[PBEsol] tetragonal ScSbO4 in P-4m2, no. 115 (remark: without LO-TO splitting): highest Γ-point phonon frequency = 667 cm^-1
[r²SCAN] rock-salt GaAs in Fm-3m (remark: without LO-TO splitting): highest Γ-point phonon frequency = 114 cm^-1; vs experiment: GaAs (F-43m): highest zone-centre phonon = 269 cm⁻¹ (far-infrared ellipsometry)
[LDA] TaS2, 2D form (remark: without LO-TO splitting): highest Γ-point phonon frequency = 381 cm^-1
[PET-OMAD-S (machine-learned potential)] rhombohedral ordered Ta1.5Nb1.5Ge in R32, no. 155 (remark: without LO-TO splitting): highest Γ-point phonon frequency = 245 cm^-1